[r2SCAN] potassium calcium bromide (KCaBr3) in Cmcm: volume = 32 Å³ per atom
[r2SCAN] InWTi2 in P4/mmm: volume = 17 Å³ per atom
[r2SCAN] AlGa2Ti4Ge5 in I-4m2: volume = 16 Å³ per atom
[r2SCAN] Cr2VB4 in Immm, spin-restricted: volume = 8 Å³ per atom
[r2SCAN] V3TaC in C2/m: volume = 13 Å³ per atom
[r2SCAN] LaRh3Ga2 in P6/mmm: volume = 17 Å³ per atom
[r2SCAN] Ca4Al6O12S in I-43m: volume = 16 Å³ per atom
[r2SCAN+rVV10] MoBa3O6 in R-3: volume = 18 Å³ per atom
[r2SCAN] Sc4AsSe2 in Cmcm: volume = 21 Å³ per atom
[r2SCANh] Zn7PtO16 in R-3: volume = 10 Å³ per atom
[r2SCAN] GaPd3Li4 in Immm: volume = 14 Å³ per atom
[r2SCAN] Ni2Sc7Te2 in Imm2: volume = 22 Å³ per atom
[r2SCAN+U+rVV10] MoZrO4 in I41/amd: volume = 10 Å³ per atom
[r2SCAN+rVV10] GaCdAgTe3 in I-42d: volume = 32 Å³ per atom
[r2SCAN+U] Ba8Cr7SbF40 in P1: volume = 14 Å³ per atom
[HSE06+D3] AlZn2O2N in Cmc21: volume = 11 Å³ per atom
[r2SCAN] Ta7Ba8O24 in P-3m1: volume = 14 Å³ per atom
[r2SCAN] SnNiSc in P-62c: volume = 18 Å³ per atom [expt.: SnNiSc (Pnma): volume = 18.03 Å³/atom (diffraction)]
[r2SCAN] Ag4In3 in I4/mmm, no spin: volume = 20 Å³ per atom
[r2SCAN+rVV10] FeOCl-type zirconium nitride bromide: volume = 22 Å³ per atom [expt.: volume = 21.37 Å³/atom (diffraction)]
[r2SCAN] Ag2ZnGa in Pmm2: volume = 16 Å³ per atom
[r2SCAN] Ga2Sr3O6 in P21: volume = 17 Å³ per atom
[r2SCAN] Ta2W7Si18 in P42/mmc, no spin: volume = 14 Å³ per atom
[r2SCAN] V4Ca3O13 in C2/c: volume = 14 Å³ per atom
[r2SCAN] Mg5Au4Ge in C2/m: volume = 18 Å³ per atom
[r2SCAN] MoYB4 in Pbam: volume = 11 Å³ per atom [expt.: volume = 10.51 Å³/atom (diffraction)]
[HSEsol] KAgBiCl5 in C2/c: volume = 31 Å³ per atom
[r2SCAN] Zn2Si2AsP3 in C2: volume = 20 Å³ per atom
[r2SCAN+rVV10] C6H12O8·H2O in C2/c: volume = 8 Å³ per atom [expt.: volume = 8.22 Å³/atom (100 K, diffraction)]
[r2SCAN] DyGaO3 in Pnma: volume = 11 Å³ per atom
[r2SCAN] ZrGe2O6 in P-31m: volume = 10 Å³ per atom
[r2SCAN] Be2PtRh in Fm-3m: volume = 11 Å³ per atom